Computed values

Task: estimate the MACE-MPA-0 (machine-learned potential) result for KCaTa₂O₆ [Fm-3m].
Answer: mean atomic volume 13.0 Å³ per atom

Q: What does SevenNet-0 (machine-learned potential) give for argyrodite-type Li₆PSe₅Cl?
A: The mean atomic volume is 24.1 Å³ per atom.

Q: What does GGA-PBEsol give for DyNiSb [P4₂/mmc]?
A: The mean atomic volume is 21.7 Å³ per atom.
When DyNiSb (F-43m) is measured, the volume is 20.92 Å³/atom (diffraction).

Task: estimate the r²SCAN result for B19 MoRh [Pmma] (uniaxial [100] strain of +1.2%).
Answer: mean atomic volume 14.6 Å³ per atom